At the r2SCAN+U level, ordered Ba0.875Ca0.125CrF5 (P1, no. 1) shows an atomic volume of 14 Å³ per atom.
At the r2SCAN+rVV10 level, YZr4N4 (Cm) shows an atomic volume of 14 Å³ per atom.
According to r2SCAN, Cu4InMg (F-43m, no. 216) has an atomic volume of 14 Å³ per atom.
At the r2SCAN level, Al16O32Sn7V (Cm, no. 8) shows an atomic volume of 14 Å³ per atom.
According to r2SCAN+rVV10, CaTlBi2 (P4/mmm) has an atomic volume of 30 Å³ per atom.
At the HSEsol level, SrHgS2 (C2/m) shows an atomic volume of 30 Å³ per atom.
At the r2SCANh level, Ag7AuLa8O16 (P-1, no. 2) shows an atomic volume of 19 Å³ per atom.
At the r2SCAN level, Si3ThTi (P6_3/mmc, no. 194) shows an atomic volume of 19 Å³ per atom.
At the r2SCAN level, Cu5S7Si2 (Cc, no. 9) shows an atomic volume of 17 Å³ per atom. When it is measured, the volume is 17.54 Å³/atom (diffraction).
According to r2SCAN, Al4W11 (P-1, no. 2) has an atomic volume of 16 Å³ per atom.
According to HSE06, F2OPb2 (P4_2/nmc, no. 137) has an atomic volume of 20 Å³ per atom. In experiments on it, the volume is 19.02 Å³/atom (diffraction).
According to r2SCAN, NSc2Zr (Immm, no. 71) has an atomic volume of 18 Å³ per atom.
At the HSE06+D3 level, As4HgIn2Si (I-42m, no. 121) shows an atomic volume of 25 Å³ per atom.
At the r2SCAN level, In2OY6 (P-3m1, no. 164) shows an atomic volume of 25 Å³ per atom.
According to r2SCAN, BiMgPd5 (P4/mmm, no. 123) has an atomic volume of 17 Å³ per atom.
According to r2SCAN+rVV10, CsSnSbTe3 (P3m1) has an atomic volume of 37 Å³ per atom.